MACE-MPA-0 (machine-learned potential) run on cubic Cr₄CoGaS₈ in #216 (remark: without LO-TO splitting) finished: top zone-centre optical mode = 328 cm^-1
PET-OMat-S (machine-learned potential) run on rhombohedral MnFe₃ in #166 (remark: without LO-TO splitting) finished: top zone-centre optical mode = 323 cm^-1
PBEsol run on rhombohedral CsPtF₆ in #166 (remark: without LO-TO splitting) finished: top zone-centre optical mode = 623 cm^-1 [measured: CsPtF6 (R-3): highest zone-centre phonon 636 cm⁻¹ (Raman)]
PBEsol run on RbAgSiH6 in P312 (remark: without LO-TO splitting) finished: top zone-centre optical mode = 1677 cm^-1
PET-OMat-S (machine-learned potential) run on rhombohedral YHfN₂ in #166 (remark: without LO-TO splitting) finished: top zone-centre optical mode = 535 cm^-1
PET-OMat-S (machine-learned potential) run on orthorhombic BaGa₂Te₄ in #66 (remark: without LO-TO splitting) finished: top zone-centre optical mode = 223 cm^-1
SevenNet-l3i5 (machine-learned potential) run on rhombohedral Ag₃CuSe₂ in #155 (remark: without LO-TO splitting) finished: top zone-centre optical mode = 257 cm^-1
rVV10 run on carbon tetrabromide phase II, under 2 GPa (remark: without LO-TO splitting) finished: top zone-centre optical mode = 611 cm^-1